We ran r2SCAN+rVV10 on Ni2Te4I (space group R-3m, No. 166) and found that its sliding barrier ΔE_slide is 6.94 meV Å⁻².

We ran r2SCANh on FeSi-type RuSi (space group P213) and found that its calculated bandgap is 0.7 eV. In the lab, RuSi (P213) shows a band gap of 0.26 eV (electrical transport).

We ran r2SCAN+rVV10 on NaMgAs (space group P4/nmm) and found that its crystal density is 2.99 g/cm³, its formation energy ΔEcp relative to the most competing phases is -96 meV/atom and its cohesive energy is 2.79 eV/atom.

We ran r²SCAN on Li2MgGeTe4 (space group I-42m, No. 121) and found that its E_form is -0.7 eV/atom.

We ran r²SCAN on Ba6IrPd2 (space group Pnnm) and found that its K0 is 18 GPa.

We ran GGA-PBEsol on He_i in CdRh2O4 (space group Fd-3m, No. 227) and found that its Eb of one added He atom is -1.06 eV, its relaxation volume of one He interstitial is 2.4 Å3 and its He-induced change in net cell magnetic moment (one atom added) is 0.00 μ_B.

When a Hg2InBi5(010) slab (space group Cm, No. 8) is calculated with r2SCAN+rVV10, the work function Φ is 4.1 eV.

We ran r²SCAN on CaHg(CO3)2 (space group R-3, No. 148) and found that its hole polaron level above the VBM is 1.51 eV and its energy gain upon hole self-trapping is 0.54 eV.

We ran r²SCAN on Hf4BN2 (space group R-3m) and found that its crystal density is 12.79 g/cm³, its formation energy ΔEcp relative to the most competing phases is 72 meV/atom, its cohesive energy is 7.26 eV/atom and its DOS(EF) is 0.36 per eV per atom.

We ran r²SCAN on the (0001) surface of Ba2NiIr (space group R3m) and found that its surface energy σ is 0.2 J/m^2.

When DyNiGa5 (space group P4/mmm) is calculated with r²SCAN (remark: 4f moments left out), the net spin moment is 0.0 Bohr magnetons per atom.

We ran r²SCAN on a Ti7TaN8(100) slab (space group Fm-3m, No. 225) and found that its surface energy σ is 1.5 J/m^2.